DFT results

When the (11-20) surface of GaAl3N4 [P3m1] (7.8 Å film) is calculated with HSE06@PBE, the theoretical direct band gap is 3.685 eV. Experimentally, GaAl3N4 (alloy, P63mc) has a band gap of 5.2 eV (film, doped, 295 K, photoluminescence).
We ran AM05 on RbBiO2 [C2/c] and found that its theoretical direct band gap is 2.182 eV.
We ran DFT-PBE on the (110) surface of anatase-type ZrO2 [I41/amd] (5.6 Å film) and found that its theoretical direct band gap is 3.823 eV. Experimentally, bulk ZrO2 (monoclinic, P21/c) has a smallest direct gap of 5.3 eV (electron energy loss spectroscopy).
We ran PW91 on a CuPt-ordered In₂PAs(11-20) slab (6.3 Å thick) and found that its theoretical direct band gap is 0.914 eV.
When WMoS4 [Pm] is calculated with r2SCAN+rVV10, the theoretical direct band gap is 1.729 eV. In the lab, Mo0.5W0.5S2 (alloy, P63/mmc) shows a smallest direct gap of 1.86 eV (300 K, A exciton transition energy, exciton binding not added).
We ran rev-vdW-DF2 on an isolated sheet of Zn₂PI [R3m] (3L) (remark: doubtful: the result may have an error that comes from the set-up or the analysis) and found that its theoretical direct band gap is 0.869 eV.
We ran WC on a (11-20)-oriented film of AlBAs₂ (~9 Å thick ({110} of the parent cubic lattice), outermost As replaced by Sb) and found that its theoretical direct band gap is 0.760 eV.
We ran PBE0@PBE on a PbCd₄S₅(010) slab [C2/m] (5.8 Å thick) (remark: doubtful) and found that its theoretical direct band gap is 1.347 eV.
We ran revPBE+D3 on Sb4S3Te3 [Cm] and found that its theoretical direct band gap is 0.300 eV.
We ran HSE06@PBE on the (100) surface of GeSi4 [C2/m] (5.6 Å film, hydrogen-capped) and found that its theoretical direct band gap is 2.625 eV.
We ran vdW-DF on wurtzite CuCl [P63mc] and found that its theoretical direct band gap is 0.949 eV. In the lab, CuCl (F-43m) shows a band gap of 3.5 eV (direct, approximate).
We ran DFT-PBEsol on a 2H-ScCuO₂(11-20) slab [P6₃/mmc] (6.4 Å thick) and found that its theoretical direct band gap is 2.308 eV. Experiment gives bulk ScCuO2 (3-layer polytype, R-3m) an optical gap of 3.88 eV (powder, UV-vis absorption spectra).
We ran hybrid DFT (HSE06) on a MgTaNbO₆(100) slab [P-42₁m] (9.5 Å thick) and found that its theoretical direct band gap is 4.388 eV.
We ran DFT-PBE on a Ga₃AsSb₂(11-20) slab [P3m1] (4.2 Å thick) and found that its theoretical direct band gap is 1.537 eV.
When a Ca₂NF(11-20) slab [R-3m] (7.1 Å thick) is calculated with HSE06@PBE, the theoretical direct band gap is 1.851 eV.
We ran DFT-PBEsol on MgScGaO4 [R3m] and found that its theoretical direct band gap is 3.279 eV.
When a K₄NaCl₅(010) slab [Immm] (9.2 Å thick) is calculated with HSE06@PBE, the theoretical direct band gap is 6.191 eV.
We ran HSE06@PBE on a GeSiO₄(110) slab [I4₁md] (6.5 Å thick) and found that its theoretical direct band gap is 4.730 eV.
We ran r2SCAN+D3(BJ) on an InGaP₂(11-20) slab [P3m1] (8.0 Å thick) and found that its theoretical direct band gap is 2.161 eV. Experiment gives bulk Ga0.5In0.5P (alloy, F-43m) a band gap of 1.98 eV.
We ran hybrid DFT (HSE06) on an InGaAlAs₃(11-20) slab [P3m1] (8.3 Å thick) and found that its theoretical direct band gap is 1.878 eV.
We ran DFT (LDA) on an isolated sheet of Sb₂SSeI₂ [Pmc2₁] (1 layer thick) and found that its theoretical direct band gap is 1.639 eV.
When an InGa₃AsPSb₂(010) slab [Cm] (10.5 Å thick) is calculated with hybrid DFT (HSE06), the theoretical direct band gap is 1.437 eV.
We ran HSE06@PBE on a SiGe(100) slab [Pmma] (hydrogen-terminated film, 11.9 Å thick) and found that its theoretical direct band gap is 1.641 eV.
When the (100) surface of K2PtH4 [I4/mmm] (5.7 Å film) is calculated with HSE06@PBE, the theoretical direct band gap is 4.262 eV.
We ran hybrid DFT (HSE06) on a Pb₂SeTe(11-20) slab [R-3m] (4.5 Å thick) and found that its theoretical direct band gap is 1.977 eV. Experimentally, bulk PbSe0.5Te0.5 (alloy, Fm-3m) has a band gap of 0.3 eV (300 K, optical gap).
When Sc₂AlN₃ [I4/mmm] is calculated with RPBE, the theoretical direct band gap is 0.457 eV.
When an AlNbO₄(010) slab [Cmmm] (12.9 Å thick) is calculated with revPBE, the theoretical direct band gap is 1.662 eV.
When the (11-20) surface of wurtzite MgO [P63mc] (5.0 Å film) is calculated with revPBE+D3(BJ), the theoretical direct band gap is 2.731 eV. In the lab, bulk MgO (rock-salt, Fm-3m) shows a band gap of 7.8 eV (approximate).
When a CuPt-ordered InGaAs₂(11-20) slab (10.4 Å thick) is calculated with DFT (r2SCAN), the theoretical direct band gap is 1.161 eV. As measured, bulk Ga0.5In0.5As (alloy, F-43m) has a band gap of 0.81 eV.
When a β-NaFeO2-type ZnGeN₂(010) slab (6.5 Å thick) is calculated with HSE06@PBE, the theoretical direct band gap is 2.866 eV. Experiment gives bulk ZnGeN2 (Pna21) a band gap of 3.3 eV (approximate value).
When the (11-20) surface of SnGe2Se2Te [P3m1] (8.3 Å film) is calculated with HSE06@PBE, the theoretical direct band gap is 1.282 eV.
We ran DFT (LDA) on an isolated sheet of Ge₂SSe [Pmc2₁] (1 layer thick) and found that its theoretical direct band gap is 1.308 eV. When bulk Ge2SSe (alloy, Pnma) is measured, the smallest direct gap is 1.38 eV (polarised absorption and photoreflectance).